compound & symmetry & case & experiment & theory & theoretical E$_{g}$ [eV] \\
\hline
Na$_{2}$LaBiTe$_{2}$S$_{2}$ & P2/m & - & - & DD-r2SCANH & 2.6 \\
Ba2Sb2O5 & P21/c & - & - & DFT-PBEsol & 1.6 \\
In$_{2}$NP & Pmm2 & - & - & hybrid DFT (HSE06) & 0.0 \\
LiSrCuF6 & P312 & - & - & hybrid DFT (HSE06) & 4.2 \\
ScPd$_{5}$S & P4/mmm & - & - & HSE03+SOC & 0.0 \\
RbKMgH$_{4}$ & I4mm & at 5 GPa & - & PBE0 & 5.5 \\
Sc$_{3}$Co$_{2}$Ga & P4/mmm & -2.4% uniaxial strain along [001] & - & hybrid DFT (HSE06) & 0.0 \\
AsTe & I4/mmm & - & - & hybrid DFT (HSE06) & 0.0 \\
ZnSiO$_{3}$ & R3c & - & - & hybrid DFT (HSE06) & 5.8 \\
Ag2ZnSnS4 & I-4 & at 8 GPa & - & TASK & 1.8 \\
GaAl$_{2}$N$_{3}$ & I$\bar{4}$m2 & at 3 GPa & GaAl2N3 (alloy, P63mc): band gap = 4.87 eV (film, optical transmittance and reflectance) & DFT (r2SCAN) & 3.8 \\
LiAsF6 & C2/m & - & - & DFT (r2SCAN) & 6.5 \\
KNa$_{2}$TlBrCl$_{3}$ & Pm & -1.5% biaxial strain in the (001) plane & - & hybrid DFT (HSE06) & 4.4 \\
CsRbH$_{4}$N$_{2}$ & Pm & -1.5% biaxial strain in the (001) plane & - & optB86b-vdW & 2.0 \\
ordered BaS$_{0.5}$Se$_{0.5}$ & R3m & on the lattice of Sr2SSe & - & GLLB-SC & 3.6 \\
Ta$_{2}$VMoC$_{4}$ & R3m & - & - & DFT-PBEsol & 0.0 \\